According to vdW-DF3-opt2, rhombohedral magnesium telluride (space group R-3m, no. 166) has a theoretical minimum direct band gap of 2.128 eV. In experiments on MgTe (F-43m), the band gap is 3.5 eV (quoted in the Experimental column of Table 1).

At the PBEsol level, monoclinic Ge2Nb2O7 (space group C2/m, no. 12) shows a minimum optical phonon frequency ω_min at the Γ point (imaginary modes negative) of -115.2 1/cm, an ε∞ (isotropic average) of 7.077 and an isotropically averaged refractive index n(λ → ∞) of 2.660.

According to SevenNet-0 (machine-learned potential), cubic Li3SeO4F (space group P-43m, no. 215) has a minimum optical phonon frequency ω_min at the Γ point (imaginary modes negative) of -124.7 1/cm.

According to PBEsol, orthorhombic SnGe5Si2 (space group Cmm2, no. 35) (biaxial ε∥ = +3%, (001) plane) has a minimum optical phonon frequency ω_min at the Γ point (imaginary modes negative) of 66.55 1/cm.

According to r2SCAN+SOC, rhombohedral TlAg2NaCl6 (space group R3, no. 146) has a theoretical band gap of 1.09 eV.

According to vdW-DF2, Cs3SO4Cl (space group P-43m) has an electron band mass of 0.42 mₑ.

According to WC, cubic Ni2Ti (space group Fd-3m, no. 227) has a DOS within ~0.2 eV of EF of 1.320 states/eV per atom.

At the optB88-vdW level, monoclinic ZnMg2SSeTe (space group C2, no. 5) (remark: doubtful: it includes the strain energy of another functional's geometry) shows a Mg3SSeTe–Zn3SSeTe mixing energy (Imm2 endmembers as reference) of -4.960 meV/atom.

At the HSE12s level, tetragonal Ag3CuMg4Ba4 (space group I4mm, no. 107) shows a theoretical band gap of 0.00 eV.

At the r2SCAN level, hexagonal AgPdLa2Ge2 (space group P-6m2, no. 187) shows a formation energy from the elements of -0.86 eV/atom.

According to PBEsol, monoclinic BiAuKRb (space group P21/m, no. 11) has a bulk modulus B of 16 GPa.

According to r2SCAN, trigonal InAl5As6 (space group P-31m, no. 162) (-2% uniaxial strain parallel to [1-100]) has a minimum optical phonon frequency ω_min at the Γ point (imaginary modes negative) of 52.00 1/cm.

At the PBEsol level, Li2PbGeS4 (space group I-42m) shows a highest phonon frequency at q = 0 for the cell used in the calculation of 391.5 1/cm.

At the r2SCAN level, Al7PAs4Sb2 (space group R3m) (on the lattice of Ga7PAs4Sb2) shows an average distance from each atom to its closest neighbor of 2.462 angstrom and an average nearest-neighbor distance at the 4-coordinate Al site of 2.503 angstrom.

According to PBEsol, MgZn7S5Se3 (space group P3m1) has a C13 of 41.86 GPa, a C33 of 130.5 GPa, a C44 of 23.33 GPa, a Poisson's ratio (Voigt–Reuss–Hill average) of 0.318, a polycrystalline longitudinal elastic wave velocity vl of 4.963 km/s and a transverse acoustic velocity vT in polycrystalline form of 2.566 km/s.

According to LDA, tetragonal HgBa2 (space group I4/mmm, no. 139) has a DOS within ~0.2 eV of EF of 0.985 states/eV per atom and an average Fermi velocity of 4.295 10⁵ m/s.

According to PET-OMat-S (machine-learned potential), MnCo5P (space group P4/mmm) has a C44 of 153.4 GPa, a Poisson's ratio (Voigt–Reuss–Hill average) of 0.240, a polycrystalline longitudinal elastic wave velocity vl of 6.771 km/s, a transverse acoustic velocity vT in polycrystalline form of 3.958 km/s and a θD from the mean sound velocity of 591.8 K.

According to evGW0@r2SCAN, tetragonal HfK2Cl4Br2 (space group I4/m, no. 87) (lattice fixed to that of Rb2HfCl4Br2) has a theoretical band gap of 7.10 eV.

At the LDA level, tetragonal InCd2AgS4 (space group I-42m, no. 121) (P = 6 GPa) shows a cell volume per atom of 21.7 Å^3/atom.

At the HSE06 level, trigonal LuKSe2 (space group P-3m1, no. 164) ((10-10) plane strained biaxially by +2%, remaining dimensions unchanged) shows a theoretical band gap of 2.93 eV.

At the r2SCAN level, monoclinic Ti3ZrHf2N6 (space group C2/m, no. 12) shows a distance from hafnium to the closest atom in its first coordination shell of 2.223 angstrom and a maximum first-shell bond length around hafnium of 2.224 angstrom.

According to r2SCAN, monoclinic Bi2Sn6Au3Sb (space group C2/m, no. 12) has a theoretical band gap of 0.00 eV.

At the r2SCAN level, tetragonal Mg5Se2Te3 (space group I-4m2, no. 119) shows a static dielectric constant of 7.2.

At the PBEsol level, HfFeGa5 (space group P4/mmm) shows a minimum optical phonon frequency ω_min at the Γ point (imaginary modes negative) of 98.90 1/cm.